Calculated properties

When Cd5S2Se3 (R3m) is calculated with vdW-DF2, the mean atomic volume is 31 Å3/atom.
We ran r²SCAN+D3(BJ) on O2Te (P42/mbc) and found that its mean atomic volume is 16 Å3/atom. Measurements on O2Te (P41212) find a volume of 14.66 Å³/atom (diffraction).
When the Y-Cu-Zn-Al compound YCuZnAl (R3m) is calculated with PET-MAD-S 1.6 (machine-learned potential), the mean atomic volume is 18 Å3/atom.
When L21 Co2GeMn (at 2.5 GPa) is calculated with DFT-r2SCAN, the mean atomic volume is 11 Å3/atom.
When the strontium tin telluride SrSn2Te3 (P-3m1) is calculated with PET-OMat-S (machine-learned potential), the mean atomic volume is 35 Å3/atom.
We ran r²SCAN-L on the Co-V compound CoV (Pm-3m) and found that its mean atomic volume is 12 Å3/atom.
When Cs2Pd2PtSe4 (Fmmm) (-0.75% biaxial strain in the (010) plane) is calculated with DFT-r2SCAN, the mean atomic volume is 29 Å3/atom.
We ran DFT-PBEsol on the La-In-Ga-Al compound La2InGa3Al4 (Amm2) (+0.8% [001] uniaxial strain) and found that its mean atomic volume is 21 Å3/atom.